Calculated properties

compound	space group	system	theory	volume [Å³ per atom]	lab value
Ba₂AlNbO₆	Fm3̄m, no. 225	at a pressure of 3 GPa	PET-MAD-S 1.6 (machine-learned potential)	12.5	-
Cu2HgSnTe2Se2	Fmm2	-	AM05	27.1	-
Rh₂Ni₂Mg₃In	Fmmm, no. 69	+3% (100) biaxial strain	r2SCAN	15.1	-
YMoN3	P21/m	-	AM05	15.1	-
NiCN₂	R3̄m, no. 166	-	PBEsol	9.3	NiCN2 (P63/mmc): volume 9.98 Å³/atom (293 K, diffraction)
Zn₂AlNO₂	Cmc2₁, no. 36	-	PBEsol	11.3	-
KCdP	P63/mmc	-	vdW-DF	29.8	-
HfMo₃S₆Te₂	P3m1, no. 156	-	BEEF-vdW	22.0	-
W₂CuNi	Pmm2, no. 25	-	r2SCAN	13.4	-
chalcopyrite CdGeP2	I-42d	-	HSE06	22.5	volume 22.15 Å³/atom (diffraction)
Sn₄STe₃	R3̄m, no. 166	uniaxially strained by +2% along [112̄0]	PET-OMAD-S (machine-learned potential)	29.1	-
Be₃Hg₂ZnTe₆	P3m1, no. 156	-	PBEsol	26.9	-